DFT results

## 3C-SiC (space group #216), -2.4% [110] uniaxial strain
PBEsol results
hole conductivity effective mass (directional harmonic mean): 0.505 m0
Hill-averaged shear modulus G_H: 189.7 GPa
isotropic Young's modulus in the Voigt–Reuss–Hill (VRH) scheme: 449.1 GPa
elastic strain energy: 9.089 meV atom⁻¹
uniaxial stress σ (positive in tension): -11.70 GPa
experiment: unstrained SiC (3C, F-43m): hole mass 0.45 m_e; unstrained SiC (F-43m): Young's modulus 450 GPa (polycrystal, CVD, average of commercial grades); unstrained SiC (zinc blende (3C, beta), F-43m): shear modulus 192 GPa (quoted earlier experiment)

## B2 AgMg, +1.5% equibiaxial strain in (001)
PET-MAD-S 1.6 (machine-learned potential) results
lowest Γ-point phonon frequency excluding acoustic modes (imaginary reported as negative): 198.9 cm⁻¹

## CuAu-ordered AlGaN2 (space group #115), +1.6% equibiaxial strain in (001)
PBEsol results
volume per atom: 11.1 Å3/atom

## NbVSi (space group P3m1)
PBE results
density of electronic states g(E) within roughly 0.2 eV on either side of the Fermi level: 0.642 states/eV per atom
average Fermi velocity: 4.192 10⁵ m/s